DFT results

Compound & Symmetry & Theory & Energy of formation [eV per atom] & measured \\
\hline
As2 Ga2 O7 Sr1 & R32, rhombohedral & HSE06 & -1.91 & - \\
Bi1 Na1 Te2 & R$\bar{3}$m, rhombohedral & r²SCAN & -0.65 & - \\
Ga3 Nb5 & I4/mcm, tetragonal & r²SCAN & -0.41 & formation enthalpy = -212 kJ/mol (give or take 0.018, by direct synthesis calorimetry) \\
Zr4FeN2 & Cmcm & r²SCAN & -1.16 & - \\